Calculated properties

A 2D form of hafnium diselenide (HfSe₂) (two monolayers in the same orientation, selenium above selenium) was studied in PBE+D3(BJ), where its bilayer E_bind per unit area equals 0.277 J/m2.

strontium peroxide (SrO₂) (Cmcm, No. 63) was studied in SevenNet-0 (machine-learned potential), where its volume per atom equals 18.1 Å³ per atom. When SrO2 (I4/mmm) is measured, the volume is 13.76 Å³/atom (diffraction).

Within SevenNet-l3i5 (machine-learned potential), Ta₂NbVC₄ (P6̄m2, No. 187) (superlattice with 1/1 periodicity) is found to have a bulk modulus B of 227 GPa.

Within GGA-PBEsol, ordered Cd₀.₂₅Mg₀.₂₅Zn₀.₅Se₀.₅S₀.₅ (P3m1, No. 156) (superlattice with 2/2 periodicity) is found to have a stiffness matrix element C33 of 110.9 GPa, a stiffness matrix element C44 of 17.73 GPa and a maximum phonon frequency at Γ (simulation cell) of 371.3 cm-1.